HSE06 run on monoclinic Ca2Sn3As (Cm) finished: calculated E_g = 0.0 eV
HSE06 run on tetragonal Sr2OTe (P4/nmm), in the Ba2OTe lattice finished: calculated E_g = 2.9 eV
r²SCAN run on hexagonal ZrIrGe (P-62m) finished: enthalpy of formation = -1.0 eV/atom
evGW@r2SCAN run on fluorite-type SrCl2 (Fm-3m) finished: calculated E_g = 8.2 eV; vs measured: band gap = 7.5 eV (Cl K and L2)
GFN1-xTB (tight binding) run on trigonal GeSiC (P3m1), P = 9 GPa (remark: without LO-TO splitting) finished: ω_max(Γ) = 708 cm-1
PBEsol run on SiSn (P-6m2), at 1 GPa finished: volume = 26 Å³/atom
PBEsol run on tetragonal Lu4CS3 (I4/mmm) finished: enthalpy of formation = -1.7 eV/atom
RS-DDH run on cubic CsO4I (F-43m) finished: calculated minimum direct energy gap = 7.206 eV
PBEsol run on KNaLiVTe4 (I-4) finished: volume = 33 Å³/atom
PBEsol run on rhombohedral KRhSe2 (R-3m) (remark: doubtful) finished: direction-averaged optical dielectric constant = 12.65, Tr(κ_L)/3 at 300 K = 5.239 W m⁻¹ K⁻¹, κ_ph(300 K) perpendicular to the c axis = 6.711 W m⁻¹ K⁻¹, lattice contribution to the c-axis thermal conductivity at 300 K = 2.295 W m⁻¹ K⁻¹, mean phonon thermal conductivity κ_ph at 300 K, excluding phonon-isotope scattering = 5.324 W m⁻¹ K⁻¹, static refractive index n(0) averaged over directions = 3.557
HSE06 run on orthorhombic K2Na2MgZn3P4 (Fmm2), +3% [100] uniaxial strain finished: calculated E_g = 1.6 eV
PBEsol run on triclinic ZnGaAlSeS2Te (P1) finished: Debye temperature from elastic constants = 278.2 K